DFT results

With HSEsol, we obtain for Rb2SnO3 (space group Cmcm) (remark: without LO-TO splitting) an ω<sub>max</sub>(Γ) of 708 cm⁻¹.

Calculations on tetragonal Bi<sub>2</sub>ClDyO<sub>4</sub> (space group No. 123) with r²SCANh (remark: without LO-TO splitting) yield an ω<sub>max</sub>(Γ) of 564 cm⁻¹.

Calculations on rhombohedral Ga<sub>7</sub>Te<sub>10</sub> (space group No. 155) with DFT (r2SCAN) (remark: without LO-TO splitting) yield an ω<sub>max</sub>(Γ) of 248 cm⁻¹.

Calculations on zincblende MgSe with r²SCANh (remark: without LO-TO splitting) yield an ω<sub>max</sub>(Γ) of 273 cm⁻¹.

Calculations on tetragonal Mg<sub>5</sub>SeTe<sub>4</sub> (space group No. 119) with HSEsol (remark: without LO-TO splitting) yield an ω<sub>max</sub>(Γ) of 298 cm⁻¹.

With DFT (r2SCAN), we obtain for trigonal O<sub>6</sub>SnSrTe (space group No. 149) (remark: without LO-TO splitting) an ω<sub>max</sub>(Γ) of 686 cm⁻¹.

With HSE06+D3, we obtain for rhombohedral InSe (space group No. 160) (remark: without LO-TO splitting) an ω<sub>max</sub>(Γ) of 237 cm⁻¹. In experiments on it, the highest zone-centre phonon is 227 cm⁻¹ (gamma (layered), Raman).

With DFT (r2SCAN), we obtain for tetragonal BrCa<sub>2</sub>FeO<sub>3</sub> (space group No. 129) (remark: without LO-TO splitting) an ω<sub>max</sub>(Γ) of 693 cm⁻¹.

Calculations on Zn3Mo2O9 (space group P21/m) with DFT (r2SCAN) (remark: without LO-TO splitting) yield an ω<sub>max</sub>(Γ) of 975 cm⁻¹.

With hybrid DFT (HSE06), we obtain for orthorhombic Al<sub>2</sub>O<sub>5</sub>Sr<sub>2</sub> (space group No. 46) (remark: without LO-TO splitting) an ω<sub>max</sub>(Γ) of 874 cm⁻¹.

Calculations on SrCaCuO3 (space group Imm2) with r²SCAN+U (remark: without LO-TO splitting) yield an ω<sub>max</sub>(Γ) of 591 cm⁻¹.

Calculations on monoclinic AgNa<sub>3</sub>O<sub>6</sub>Sn<sub>2</sub> (space group No. 12) with r²SCANh (remark: without LO-TO splitting) yield an ω<sub>max</sub>(Γ) of 571 cm⁻¹.